Calculated properties

Task: estimate the r2SCAN+rVV10 result for Sn$_{13}$Ca$_6$Te$_{20}$ (P4/mmm, no. 123).
Answer: bulk modulus 42 GPa

Q: What does r2SCAN+rVV10 give for Mg$_{18}$GeSe$_{13}$S$_6$ (R-3, no. 148)?
A: The bulk modulus is 71 GPa.

Task: estimate the r2SCAN+U result for manganese(II) fluoride (Fm-3m, no. 225).
Answer: bulk modulus 116 GPa
Experimentally, MnF2 (P42/mnm) has a bulk modulus of 88.3 GPa (single crystal, Voigt-Reuss-Hill average of measured single-crystal constants).

Q: What does r²SCAN give for Cd2Zn2Ta2O9 (P-3c1)?
A: The bulk modulus is 164 GPa.

Q: What does r²SCAN give for TiSmGe (P4/nmm, no. 129)?
A: The bulk modulus is 85 GPa.

Q: What does r²SCAN give for Hf3Cu2Ag (Fd-3m)?
A: The bulk modulus is 124 GPa.

Q: What does r²SCAN give for MoNbO$_4$ (P-1, no. 2)?
A: The bulk modulus is 176 GPa.

Task: estimate the PBEsol result for calcite-type scandium borate (R-3c, no. 167).
Answer: bulk modulus 172 GPa
In experiments on ScBO3 (R-3c), the bulk modulus is 166 GPa (synchrotron powder XRD in a diamond anvil cell at room temperature).

Task: estimate the r²SCAN result for SnIr$_2$As$_4$Te (Pnnm, no. 58).
Answer: bulk modulus 121 GPa

Q: What does r2SCAN+U+rVV10 give for (H3O)PbFe5(HSO4)6(SO4)6 (P1)?
A: The bulk modulus is 24 GPa.

Task: estimate the r²SCAN result for CsNdIr4Si4 (P4/nmm).
Answer: bulk modulus 74 GPa

Q: What does r²SCAN give for Sn$_2$Ac$_2$O$_7$ (Fd-3m, no. 227)?
A: The bulk modulus is 163 GPa.